Formula; Symmetry; System; Functional; Remark; Result; lab value
Re3MoO12 (rhenium molybdenum oxide); No. 229; neutral V_O (next to 2 Re), 32-site supercell, all Δμ = 0 relative to the elemental phases; DFT-LDA; doubtful; defect formation energy 4.53 eV; -
Ni-Cu-Al compound NiCuAl; No. 156; neutral N_i, 27-atom host supercell; vdW-DF-C09; -; density of states within about 0.4 eV of the Fermi level 0.567 states/eV per atom; -
ordered Mg0.6Zn0.4O (001) surface; No. 71; thickness t = 15.0 Å; PBEsol+D3(BJ); -; electron affinity 3.00 eV; -
Mn-Co compound MnCo2; No. 164; (0001) slab, thickness t = 6.0 Å; DFT-LDA; doubtful: it includes the strain energy of another functional's geometry; surface energy 2.71 J/m2; -
ordered Ga0.25Al0.75P0.75As0.25 (11-20) surface; No. 160; thickness t = 5.8 Å; DFT-LDA; -; "mean distance to the nearest neighbour 2.340 Å; distance between the film's outermost nuclei 4.486 Å; shortest distance between two atoms 2.301 Å"; -
Pb3Hf2TiO9; P3m1; -; DFT (PBEsol); doubtful; mean electron mass 1.35 m_e; -
α-cristobalite GeO2 (001) surface; No. 92; thickness t = 7.2 Å; PBE0@PBE; -; electron affinity 5.05 eV; -
α-PbCsBr3; -; -; PET-OMat-S (machine-learned potential); -; volume 43.3 Å³/atom; volume = 40.45 Å³/atom (diffraction)
cristobalite-type AlPO4; No. 82; -; MACE-MPA-0 (machine-learned potential); -; volume 16.4 Å³/atom; AlPO4 (P3121): volume = 12.89 Å³/atom (diffraction)
W2MoSi6 (tungsten molybdenum silicide); No. 69; Ge_Si (next to 3 Mo, 5 Si and 2 W), on 1 of 18 sublattice sites; DFT (PBEsol); -; substitution energy 0.71 eV; -
Ni-Al compound NiAl; No. 191; (10-11) slab, thickness t = 4.8 Å; DFT (PBE); -; density of states within about 0.2 eV of the Fermi level 0.648 states/eV per atom; -
Ca-Mn-Bi compound CaMnBi2; No. 129; (100) slab, thickness t = 6.8 Å; DFT (PBEsol); not the ground state; "density of states within about 0.2 eV of the Fermi level 0.689 states/eV per atom; spin polarisation near the Fermi level -6.85 %; largest spin moment on one atom 2.758 μB"; -
La2AuAgAl6; Cmm2; Cd substituting for Al (next to 1 Ag and 4 Al), 1 in 18; RPBE; doubtful: it includes the strain energy of another functional's geometry; substitution energy 0.70 eV; -
ordered Hf0.5Zr0.5Se2; No. 166; -; DFT (PBEsol); -; volume 21.1 Å³/atom; -
TaMoSe4 (tantalum molybdenum selenide); No. 187; neutral V_Se (next to 3 Ta), 24-site supercell, all Δμ = 0 relative to the elemental phases; DFT (PBE); doubtful: it includes the strain energy of another functional's geometry; defect formation energy 2.33 eV; -
Ta3CN2; No. 8; -; DFT (PBE); -; density of states within about 0.4 eV of the Fermi level 0.223 states/eV per atom; -
ordered Sn0.3Ge0.4Si0.3; No. 8; -; GFN1-xTB (tight binding); -; volume 25.8 Å³/atom; -
In3Al6CN8; P1; close pair; r2SCAN+D4; -; "calculated widest gap near the Fermi level 1.347 eV; calculated gap between filled and empty levels 1.347 eV"; -
LaGe2NbO8; No. 119; -; DFT (PBE); doubtful: it includes the strain energy of another functional's geometry; energy of formation -2.17 eV/atom; -
TiMo; -; (010) film, about 9 Å thick ({110} on the underlying cubic axes), with Ta for the outermost Ti; r2SCAN meta-GGA; -; density of states within about 0.2 eV of the Fermi level 0.935 states/eV per atom; -
Mg2SnSiN4; I-4; (100) surface, 7.1 Å film; WC; doubtful: it includes the strain energy of another functional's geometry; surface energy 2.96 J/m2; -
Al4SbPAs2; Pm; neutral As interstitial, 32-atom cell; DFT (PBEsol); -; largest shift of a host atom 1.058 Å; -
PtTiS2Se2; No. 164; -; r2SCAN+rVV10; -; density of states within about 0.4 eV of the Fermi level 0.171 states/eV per atom; -
Pt2Si; P-62m; (10-10) surface, 16.9 Å film; DFT (PBEsol); -; surface energy 1.79 J/m2; -
V-Ni compound VNi2; -; (010) surface slab, film thickness ~7 Å; DFT (PBE); -; calculated band gap 0.00 eV; -
fluorite EuF2 (111) surface; -; thickness t = 13.3 Å; SevenNet-0 (machine-learned potential); -; surface energy 0.30 J/m2; -
TiMo2Si6 (titanium molybdenum silicide); No. 21; neutral V_Mo, 36-site supercell, all Δμ = 0 relative to the elemental phases; r2SCAN+SOC; doubtful: it includes the strain energy of another functional's geometry; defect formation energy 3.56 eV; -
KC (potassium carbide); No. 71; (100) slab, thickness t = 4.7 Å; HSE03; -; calculated smallest direct gap 3.466 eV; -
FeB (iron boride); No. 63; -; r2SCAN meta-GGA; -; "density of states within about 0.4 eV of the Fermi level 0.530 states/eV per atom; spin polarisation near the Fermi level -45.68 %; largest spin moment on one atom 1.866 μB"; FeB (Pnma): ordered moment = 1.1 μB (for Fe, 4 K, magnetisation)
Ga4ScAlN6 (gallium scandium aluminum nitride); No. 8; -; r2SCAN meta-GGA; -; "lattice constant a 11.78 Å; lattice constant b 3.221 Å; lattice constant c 7.632 Å"; -
InP (indium phosphide); -; (110) slab, thickness t = 4.2 Å; PBE0@PBE; -; ionization energy 6.18 eV; ionisation energy = 5.69 eV (zincblende, (110) face, 300 K, photoemission)
MgSnI6 (magnesium tin iodide); -; two-dimensional crystal; DFT-LDA; -; electron affinity 5.66 eV; -